In experiments on unstrained NbP (I41md), the highest zone-centre phonon is 391 cm⁻¹ (single crystal, Raman at room temperature). With GGA-PBEsol, we obtain for NbP in I4₁md ((001) in-plane biaxial strain of +0.5%) (remark: without LO-TO splitting) an ω_max(Γ) of 390 1/cm.
Calculations on CuAlAsBr in I212121 with PET-OMAD-S (machine-learned potential) (remark: without LO-TO splitting) yield an ω_max(Γ) of 415 1/cm.